DFT results

AlB₂As₃ (space group I4̄m2) (at 10 GPa) was studied in PET-OMat-S (machine-learned potential), where its cell volume per atom equals 15.5 Å3/atom.
fcc Ca (space group Fm-3m) was studied in PBEsol, where its cell volume per atom equals 40.6 Å3/atom. In the lab, it shows a volume of 43.93 Å³/atom (298 K, diffraction).
Within PBEsol, Na₂MgHfTe₄ (space group P2/m) is found to have a cell volume per atom of 28.1 Å3/atom.
InAlBP₃ (space group Pmn2₁) was studied in r2SCAN, where its cell volume per atom equals 18.7 Å3/atom.
KLi2P (space group Pmmn) was studied in PET-OMAD-S+D3(BJ) (machine-learned potential), where its cell volume per atom equals 19.6 Å3/atom.
Al₈PAs₆Sb (space group R3m) was studied in r2SCAN, where its cell volume per atom equals 23.3 Å3/atom.
TiS₃ (space group Cmcm) (-1.5% biaxial strain in the (010) plane) was studied in r²SCAN+rVV10, where its cell volume per atom equals 18.4 Å3/atom. Experiment gives unstrained TiS3 (P21/m) a volume of 18.12 Å³/atom (293 K, diffraction).
LiNbF₆ (space group Fm3̄m) was studied in LDA, where its cell volume per atom equals 14.1 Å3/atom.
Within r2SCAN, Cd2SiGeP4 (space group I-4) is found to have a cell volume per atom of 21.8 Å3/atom.
MgTiN₂ (space group R3̄m) was studied in MS-PBEl, where its cell volume per atom equals 9.9 Å3/atom.
antifluorite Na₂Se was studied in LDA, where its cell volume per atom equals 24.5 Å3/atom. As measured, it has a volume of 26.31 Å³/atom (diffraction).
Within PBEsol, YLuInO₂ (space group I4mm) is found to have a cell volume per atom of 19.5 Å3/atom.
Within r²SCAN+rVV10, Fe₃GaGe₂ (space group Cmmm) is found to have a cell volume per atom of 14.4 Å3/atom.
Hf₃S₂Se₃Te (space group Cm) was studied in r²SCAN+D3(BJ), where its cell volume per atom equals 25.3 Å3/atom.
CsRbLi₄F₆ (space group Cmmm) was studied in r2SCAN, where its cell volume per atom equals 12.8 Å3/atom.
Within r2SCAN, LaAlGe2 (space group P-3m1) is found to have a cell volume per atom of 23.1 Å3/atom.
Within PBEsol, Ba₂CaTe₃ (space group P3̄m1) is found to have a cell volume per atom of 38.1 Å3/atom.
TlZrS₂Cl (space group P2₁/m) was studied in HISS, where its cell volume per atom equals 27.0 Å3/atom.
TiO₂ (space group Pna2₁) was studied in PET-OMAD-S (machine-learned potential), where its cell volume per atom equals 24.1 Å3/atom. Experimentally, TiO2 (P42/mnm) has a volume of 10.41 Å³/atom (diffraction).
Within PBEsol, InAl₃NAs₃ (space group P3m1) is found to have a cell volume per atom of 20.8 Å3/atom.
Within LDA, PbB₂ZrS₅O (space group P1) is found to have a cell volume per atom of 19.0 Å3/atom.
HfZrBi₂S₂ (space group Imm2) was studied in PBEsol, where its cell volume per atom equals 22.7 Å3/atom.
Within PET-MAD-S 1.6 (machine-learned potential), In₅GaP₅As (space group Pmm2) is found to have a cell volume per atom of 25.2 Å3/atom.
Within PBEsol, Sr₄Sb₂O (space group I4mm) is found to have a cell volume per atom of 29.7 Å3/atom.